Q: What does hybrid DFT (HSE06) give for triclinic RaAs8 (No. 2)?
A: The computed direct gap E_g^dir is 1.40 eV.

Q: What does hybrid DFT (HSE06) give for monoclinic Na3HfNbSi3O12 (No. 9)?
A: The computed direct gap E_g^dir is 4.75 eV.

Q: What does HSE06+D3 give for hexagonal SiS2 (No. 186)?
A: The computed direct gap E_g^dir is 2.74 eV, the density is 2.97 g/cm3 and the formation energy ΔE_cp relative to the most competing phases is 40 meV atom⁻¹.
When SiS2 (orthorhombic, Ibam) is measured, the density is 2.02 g/cm³.

Q: What does hybrid DFT (HSE06) give for orthorhombic Bi2TiO5 (No. 36)?
A: The computed direct gap E_g^dir is 3.92 eV and the bandgap calculated with spin–orbit coupling (SOC) is 3.60 eV.

Task: estimate the hybrid DFT (HSE06) result for monoclinic double perovskite Sr2InNbO6.
Answer: computed direct gap E_g^dir 5.44 eV

Q: What does hybrid DFT (HSE06) give for orthorhombic InGaAsP (No. 24)?
A: The computed direct gap E_g^dir is 1.41 eV.

Task: estimate the HSEsol result for tetragonal Ag2CdSnTe4 (No. 121).
Answer: computed direct gap E_g^dir 0.57 eV, bandgap calculated with spin–orbit coupling (SOC) 0.32 eV, density 6.08 g/cm3 and formation energy ΔE_cp relative to the most competing phases -6 meV atom⁻¹

Q: What does HSE06+D3 give for GeAs2S4 (R-3m)?
A: The computed direct gap E_g^dir is 1.08 eV, the density is 4.35 g/cm3 and the formation energy ΔE_cp relative to the most competing phases is 146 meV atom⁻¹.

Task: estimate the hybrid DFT (HSE06) result for tetragonal Cu2CdGeS4 (No. 121).
Answer: computed direct gap E_g^dir 1.60 eV and bandgap calculated with spin–orbit coupling (SOC) 1.59 eV
When Cu2CdGeS4 (orthorhombic wurtzite-like, Pmn21) is measured, the band gap is 2.05 eV (quoted from earlier experiment). When Cu2CdGeS4 (wurtz-stannite, Pmn21) is measured, the band gap is 2.0 eV (300 K, average or recommended value).

Q: What does hybrid DFT (HSE06) give for Na2LiBe2F7 (P-421m)?
A: The computed direct gap E_g^dir is 9.82 eV.

Q: What does hybrid DFT (HSE06) give for monoclinic Cu2CdGeSe3S (No. 8)?
A: The computed direct gap E_g^dir is 1.02 eV.

Q: What does r2SCAN+U give for monoclinic LiV4O10 (No. 4)?
A: The computed direct gap E_g^dir is 0.62 eV.

Task: estimate the hybrid DFT (HSE06) result for monoclinic Ag2InGaO4 (No. 12).
Answer: computed direct gap E_g^dir 2.23 eV

Q: What does hybrid DFT (HSE06) give for monoclinic GaCrO3 (No. 15)?
A: The computed direct gap E_g^dir is 4.76 eV.

Task: estimate the PBE0 result for A-type Dy2O3 (remark: 4f levels left out).
Answer: computed direct gap E_g^dir 6.67 eV
As measured, Dy2O3 (Ia-3) has a band gap of 4.9 eV (optical edge).

Q: What does hybrid DFT (HSE06) give for cubic MgCd3S4 (No. 215)?
A: The computed direct gap E_g^dir is 2.66 eV.

Task: estimate the hybrid DFT (HSE06) result for CuCdGaS3 (Cm).
Answer: computed direct gap E_g^dir 1.46 eV

Q: What does hybrid DFT (HSE06) give for triclinic Bi3AsTe3S3 (No. 1)?
A: The computed direct gap E_g^dir is 0.79 eV.

Task: estimate the r2SCAN+U result for orthorhombic TbGaO3 (No. 62) (remark: 4f levels left out).
Answer: computed direct gap E_g^dir 4.78 eV

Q: What does r2SCAN+rVV10 give for CuGa3As2Se2 (P-4m2)?
A: The computed direct gap E_g^dir is 0.31 eV.

Task: estimate the HSE06+D3 result for monoclinic ScSb3Te6 (No. 11).
Answer: computed direct gap E_g^dir 0.63 eV and density 6.57 g/cm3

Task: estimate the hybrid DFT (HSE06) result for monoclinic K2Sb4S7 (No. 15).
Answer: computed direct gap E_g^dir 2.31 eV

Task: estimate the hybrid DFT (HSE06) result for tetragonal ZnIn2GeN4 (No. 121).
Answer: computed direct gap E_g^dir 1.54 eV and bandgap calculated with spin–orbit coupling (SOC) 1.53 eV

Task: estimate the DFT (r2SCAN) result for orthorhombic Ca2ZrO4 (No. 55).
Answer: computed direct gap E_g^dir 4.37 eV